Au2InGaO6 (C2/c) was studied in DFT-HSE06, where its calculated smallest direct gap equals 2.78 eV, its calculated SOC-corrected band gap equals 2.72 eV and its calculated lowest direct energy gap with spin–orbit effects equals 2.78 eV.
Within DFT-HSE06, sillimanite (Al2SiO5) is found to have a calculated smallest direct gap of 7.23 eV and a calculated SOC-corrected band gap of 7.07 eV. In the lab, it shows a band gap of 9.1 eV (single crystal, XPS valence edge plus core-level electron energy loss onset).